DFT results

| Compound | Space group | Case | Functional | Remark | Result | observed |
|---|---|---|---|---|---|---|
| FeKSe2 | C2/c, monoclinic | - | r²SCANh | - | theoretical largest energy gap near the Fermi level 1.955 eV; theoretical energy gap between occupied and unoccupied states 1.955 eV; maximum atom-resolved spin moment 3.530 Bohr magnetons | ordered moment = 3 μB (for Fe, give or take 0.2) |
| B2 CaCd | Pm-3m | - | RPBE | doubtful: it includes the strain energy of another functional's geometry | ΔHf -0.35 eV per atom | - |
| scandium chloride | R-3, rhombohedral | - | PBE+D3(BJ) | - | theoretical largest energy gap near the Fermi level 3.644 eV; theoretical energy gap between occupied and unoccupied states 3.644 eV | - |
| SnPbCr2O8 | Immm | - | DFT-LDA | - | magnetic moment per atom 0.33 Bohr magnetons per atom | - |
| TiSSe | P3m1, trigonal | sheet, 2 ML | DFT (PBEsol) | - | DOS within ~0.2 eV of EF 0.253 states/eV per atom | - |
| Co2CaP2 | I4/mmm, tetragonal | (100)-oriented surface, d_slab = 3.8 Å | DFT (PBEsol) | - | WF 4.04 eV | - |
| Au3Ti | I4/mmm, tetragonal | (100)-oriented surface, d_slab = 4.3 Å | DFT (PBE) | - | mean distance to the closest neighbouring atom 2.737 Å; film thickness (nucleus to nucleus) 2.875 Å; closest atom–atom distance 2.730 Å | - |
| osbornite (titanium nitride) | - | (110)-oriented surface, d_slab = 5.9 Å | DFT (PBEsol) | - | WF 3.33 eV | TiN (Fm-3m): work function = 3.75 eV |
| Hg4TeSe3 | P-43m | - | Stillinger-Weber (force field) | - | volume per atom 29.5 Å^3/atom | - |
| In2Ni | Fm-3m, cubic | - | r2SCAN meta-GGA | - | cell parameter a 6.170 Å | - |
| Sn4Cu3Au | C2/m, monoclinic | - | r2SCAN meta-GGA | doubtful: it includes the strain energy of another functional's geometry | ΔHf -0.03 eV per atom | - |
| alpha-magnesium hydride | P4_2/mnm, tetragonal | (001)-oriented surface, d_slab = 13.5 Å | PBEsol+D3(BJ) | doubtful: it includes the strain energy of another functional's geometry | surface energy γ 1.02 J/m² | - |
| Sn3NbS6Se2 | P-3m1, trigonal | I_Se, 1/6 substitution | PBE+D3(BJ) | - | energy of substitution 0.01 eV | - |
| Cu2WS4 | P-42m | sheet, 3 layers | PBE+D3(BJ) | - | electron affinity (EA) 4.24 eV | - |
| Sr6AlGaN6 | P-6 | neutral N vacancy (next to 1 Ga), 28-atom cell | r2SCAN meta-GGA | - | average outward movement of the atoms coordinating the defect site -0.079 Å; maximum host-atom displacement 0.275 Å | - |
| hexagonal LiO | P63/mmc | (11-20) surface, 4.7 Å film | PW91 | - | theoretical band-gap energy 1.83 eV | bulk LiO (P63/mmc): optical gap = 3.0 eV (powder, 295 K, UV/Vis diffuse reflectance) |